Simulation summary

Formula  Symmetry  Case  experiment  Functional  Remark  Result
ordered YTe1.25Se0.75  Fmm2  -  -  GGA-PBEsol  -  shear sound speed (polycrystalline) 2.270 km/s; θ_D from the mean sound velocity 255.6 K
Ag2LaYSe4  P2/m  -  -  r²SCAN  without LO-TO splitting  highest optical phonon frequency at Γ 186 1/cm
t-HfO2  -  biaxial ε_∥ = +2.4%, (100) plane  -  revTPSS  -  total energy per atom referenced to zero strain 10.53 meV per atom; average in-plane stress (tensile positive) 6.258 GPa
AgAsSe  P-3m1  on the lattice of CuAsSe  -  r²SCAN  -  ρλ figure of merit for c-axis transport 47.83 10⁻¹⁶ Ω m²
Zn2InTi3  P4/mmm  -  -  HSE  -  calculated band gap 0.00 eV
PbAg2O2  C2/c  biaxial ε_∥ = -2.4%, (010) plane  -  HSE  -  calculated band gap 2.17 eV
Ba2GeAl  R3m  -  -  r²SCAN  -  phonon-limited basal-plane resistivity at 300 K 41.66 uOhm cm; ρ_ph(300 K) along c 115.6 uOhm cm; λ 0.382; electron MFP at 300 K 6.654 nm
Mn3HgSTe3  Amm2  -  -  r²SCAN  not the ground state  density of states N(E) averaged over approximately E_F ± 0.2 eV 0.061 states/eV per atom; spin polarisation near the Fermi level 58.86 %; max. atomic spin moment m_s 4.568 μB
WCdBa2O6  I4/m  -  -  r²SCAN  doubtful  hole effective mass (harmonic mean over directions) 0.854 m₀
Ca2KCsP2  P4mm  -  -  GGA-PBEsol  -  K_0 25 GPa
InY3O  Pm-3m  -  -  MACE-MPA-0 (machine-learned potential)  -  lowest Γ-point phonon frequency excluding acoustic modes (imaginary reported as negative) 113.1 1/cm
TiLaC  Pmmn  cell parameters taken from LaScC  -  GGA-PBEsol  -  bulk resistivity at room temperature 71.0 uOhm cm
AlIn4PAs4  Imm2  -  -  r²SCAN  -  average electron effective mass 0.05 m₀
Pd6MgSc  P4/mmm  -  -  PET-MAD-S 1.6 (machine-learned potential)  -  V/N 15.5 Å3/atom
Al2GaN3  I-4m2  at p = 1.5 GPa  Al2GaN3 (alloy, P63mc): band gap 4.87 eV (film, optical transmittance and reflectance)  RS-DDH  -  calculated minimum direct band gap 5.003 eV
Al2Ca3Se6  R3  -  -  r2SCAN+rVV10  doubtful  hole effective mass (harmonic mean over directions) 2.578 m₀
SrMn2Sb2  P-3m1  -  -  MS-B86bl  not the ground state; doubtful: it relaxed to a cell whose proportions differ from the given one's by over 8%  E_f -0.39 eV atom⁻¹
CdLiKS2  P3m1  -  -  LDA  -  V/N 21.6 Å3/atom
PtNi3N  Pm-3m  -  -  HSE  -  density of states N(E) averaged over approximately E_F ± 0.2 eV 0.610 states/eV per atom; VRH shear modulus G 102.5 GPa; isotropic Young's modulus in the Voigt–Reuss–Hill (VRH) scheme 268.5 GPa; elastic stiffness coefficient c11 410.5 GPa; elastic stiffness coefficient c12 147.5 GPa; elastic stiffness coefficient c44 86.74 GPa
Ag3VSe4  P-43m  -  -  GGA-PBEsol  -  K_0 26 GPa
CoAu2CuSn2  Immm  -  -  GGA-PBEsol  not the ground state  calculated band gap 0.00 eV
C11b PdTi2  -  -2.25% uniaxial strain parallel to [100]  -  HSE  -  calculated band gap 0.00 eV
In4AsPBi2  I-4  biaxial ε_∥ = +1.5%, (001) plane  -  AM05  -  calculated band gap 0.00 eV
CrNb3C4  Pm-3m  biaxial ε_∥ = -1%, (001) plane  -  AM05  -  total magnetic moment per atom 0.25 μB per atom